First-principles data

Q: What does GGA-PBEsol give for rhombohedral Na$_2$SbNbO$_6$ (R$\bar{3}$) (remark: doubtful)?
A: The theoretical minimum vertical band gap is 2.809 eV.

Task: estimate the PBE0 result for monoclinic ordered Si$_{0.5}$Sn$_{0.5}$ (Cm) (-1% isotropic strain within the (001) plane).
Answer: theoretical minimum vertical band gap 1.084 eV

Q: What does HSE give for C40 tungsten silicide?
A: The theoretical minimum vertical band gap is 1.144 eV.

Task: estimate the PBE+D4 result for orthorhombic copper indium oxide (Pna2$_1$).
Answer: theoretical minimum vertical band gap 0.449 eV

Task: estimate the LDA result for tetragonal ordered Ge$_{0.5}$Si$_{2.5}$N$_4$ (I$\bar{4}$).
Answer: theoretical minimum vertical band gap 3.558 eV

Q: What does PBE0 give for monoclinic AlGa$_2$Cu$_3$O$_6$ (C2/m)?
A: The theoretical minimum vertical band gap is 3.354 eV.

Task: estimate the WC result for monoclinic ordered Cd$_{0.5}$Zn$_{0.5}$O (Cm) (initial space group Cm, form 2) (remark: doubtful: the gap is so narrow that the bands may be crossed or inverted).
Answer: theoretical minimum vertical band gap 0.100 eV

Task: estimate the LAK result for a sheet of HfZrSe4.
Answer: theoretical minimum vertical band gap 0.897 eV

Task: estimate the GGA-PBEsol result for trigonal ordered Mg$_{0.25}$Hg$_{0.25}$Zn$_{0.5}$S (P3m1).
Answer: theoretical minimum vertical band gap 0.828 eV

Task: estimate the r²SCAN result for monoclinic Zr$_2$Al$_2$O$_7$ (C2/m) (remark: doubtful).
Answer: theoretical minimum vertical band gap 4.113 eV

Q: What does GGA-PBE give for orthorhombic ordered W$_{0.75}$Mo$_{0.25}$Te$_2$ (Pmm2) (+1.5% isotropic strain within the (010) plane)?
A: The theoretical minimum vertical band gap is 0.845 eV.

Task: estimate the revPBE result for tetragonal SnHfSr$_2$O$_6$ (P4/mmm) (pressurized to 3 GPa).
Answer: theoretical minimum vertical band gap 4.225 eV

Task: estimate the B3LYP+D3(BJ)-ATM result for rhombohedral Y$_2$La$_4$O$_9$ (R3) (ε$_{biax}$ = +1% in the (0001) plane, all other strains zero).
Answer: theoretical minimum vertical band gap 5.955 eV

Task: estimate the HSE06@PBE result for trigonal Zn$_2$MgO$_3$ (P3m1).
Answer: theoretical minimum vertical band gap 2.999 eV
When Zn2MgO3 (alloy, P63mc) is measured, the band gap is 3.99 eV (film, optical transmission).

Q: What does HSE06@PBE give for cubic zinc(II) sulfide?
A: The theoretical minimum vertical band gap is 3.134 eV.
Experimentally, it has a band gap of 3.8 eV (sphalerite, p-type).

Q: What does r²SCAN give for trigonal ordered Sn$_{0.5}$Ge$_{0.5}$TiO$_4$ (P3)?
A: The theoretical minimum vertical band gap is 4.296 eV.

Q: What does HSE give for tetragonal Sn$_3$PbSr$_2$O$_9$ (P4/mmm) (pressurized to 4.5 GPa)?
A: The theoretical minimum vertical band gap is 4.344 eV.

Q: What does HSE give for cubic ScLiNa$_2$Cl$_6$ (Fm$\bar{3}$m)?
A: The theoretical minimum vertical band gap is 5.282 eV.

Q: What does GGA-PBE give for monoclinic ordered Mg$_{0.125}$Zn$_{0.875}$O (Pm) (-1.5% [001] uniaxial strain, lateral dimensions fixed)?
A: The theoretical minimum vertical band gap is 1.018 eV.

Q: What does GGA-PBE give for orthorhombic SnSi$_5$ (Imm2) (pressurized to 1.5 GPa)?
A: The theoretical minimum vertical band gap is 0.541 eV.

Task: estimate the HSE result for orthorhombic ordered Ba$_{0.5}$Sr$_{0.5}$TiO$_3$ (Amm2).
Answer: theoretical minimum vertical band gap 3.725 eV
In experiments on Ba0.5Sr0.5TiO3 (alloy, Pm-3m), the smallest direct gap is 3.96 eV (film, optical transmittance).

Q: What does RPBE give for orthorhombic ordered PbZr$_{0.5}$Ti$_{0.5}$O$_3$ (Pmm2) (+1% isotropic strain within the (010) plane)?
A: The theoretical minimum vertical band gap is 2.418 eV.

Task: estimate the SCAN result for orthorhombic WCrMg$_2$O$_8$ (Amm2).
Answer: theoretical minimum vertical band gap 2.845 eV

Task: estimate the HSE06@PBE result for an ultrathin sheet of molybdenum(IV) sulfide (biaxial strain ε$_∥$ = +2.4%).
Answer: theoretical minimum vertical band gap 1.874 eV

Task: estimate the HSE06@PBE result for trigonal AlGa$_2$P$_3$ (P3m1) (uniaxially strained by +1.2% along [1$\bar{1}$00]).
Answer: theoretical minimum vertical band gap 2.706 eV

Task: estimate the HSE06@PBE result for tetragonal ordered Ba$_{0.5}$Sr$_{0.5}$HfO$_3$ (P4/mmm) (uniaxially strained by +1.6% along [100]).
Answer: theoretical minimum vertical band gap 5.665 eV

Q: What does HSEsol give for orthorhombic ordered GaAs$_{0.5}$Sb$_{0.5}$ (Pmm2)?
A: The theoretical minimum vertical band gap is 0.637 eV.
When GaAs0.5Sb0.5 (alloy, F-43m) is measured, the band gap is 0.81 eV.

Q: What does HSE06@PBE give for rhombohedral SnAl$_2$SrO$_6$ (R32)?
A: The theoretical minimum vertical band gap is 2.099 eV.

Task: estimate the HSE06@PBE result for WO3 (P4/nmm) (+1.5% shear strain between [001] and [110]).
Answer: theoretical minimum vertical band gap 2.183 eV
In experiments on unstrained WO3 (P21/c), the smallest direct gap is 3.5 eV (direct optical gap, photoelectrochemical).

Task: estimate the HSE06@PBE result for SiGeN2O (Cc).
Answer: theoretical minimum vertical band gap 5.196 eV

Task: estimate the r2SCAN+rVV10 result for tetragonal NbScBa$_2$O$_6$ (P4/mmm).
Answer: theoretical minimum vertical band gap 1.008 eV

Task: estimate the GW (G0W0 from PBEsol) result for theta-aluminium oxide (+1.5% isotropic strain within the (001) plane).
Answer: theoretical minimum vertical band gap 7.015 eV
Measurements on unstrained Al2O3 (hR10, R-3c) find a band gap of 8.7 eV (ceramic, >99% purity).